DFT results

compound, space group, system, experiment, theory, result
Si₄Sn, I4₁/amd, on the lattice of GeSi4, -, HSE06, calculated min. direct gap 0.544 eV; GH 55.62 GPa; aggregate Young's modulus Y (VRH) 144.9 GPa; single-crystal elastic constant C11 206.7 GPa; single-crystal elastic constant C12 66.16 GPa; single-crystal elastic constant C13 95.13 GPa
ZnSnSb2, I-42d, +0.8% uniaxial strain along [110], unstrained ZnSnSb2 (I-42d): band gap = 0.4 eV, HISS, calculated min. direct gap 0.855 eV
C₄H₁₀N₂O₂, Pnma, +0.8% biaxial strain in the (100) plane, -, revPBE0, calculated min. direct gap 6.975 eV
Ba₃O₂₄Sr₅Ti₈, P4/mmm, +3% biaxial strain in the (110) plane, -, B3LYP, calculated min. direct gap 3.476 eV
Ge₂LaMo₂O₁₆Y₃, C2, +3% biaxial strain in the (010) plane, -, PBEsol, calculated min. direct gap 2.332 eV
Li2ZnSiTe4, I-4, -, -, HSE06, calculated min. direct gap 2.671 eV; hole effective mass mh* harmonically averaged over directions 0.395 m_0
GeHf₂O₈Zr, C2/m, -, -, PBEsol, calculated min. direct gap 2.359 eV
GaHg₂NaS₄, I4̄2m, +2.25% biaxial strain in the (001) plane, -, revTPSS, calculated min. direct gap 0.717 eV
C₄H₃N₃, Pc, at 6 GPa, -, RS-DDH, calculated min. direct gap 6.566 eV
TeAsI, C2/m, -, -, LDA, calculated min. direct gap 0.698 eV
C₇H₄Br₂S, P2₁/m, -, -, HSE06+D3(BJ), calculated min. direct gap 2.248 eV
AlH₆KOs, P312, -, -, evGW0@PBEsol, calculated min. direct gap 4.082 eV
Mg3Zn3S5Se, P1, -, -, PBEsol, calculated min. direct gap 2.513 eV
SrZrO3, R-3, -, -, r2SCAN, calculated min. direct gap 5.381 eV
GaIn₂N₆Sc₃, Pm, -, -, PBEsol, calculated min. direct gap 1.475 eV
CdMgPbS₄Sn, I4̄, -, -, CAM-B3LYP, calculated min. direct gap 4.181 eV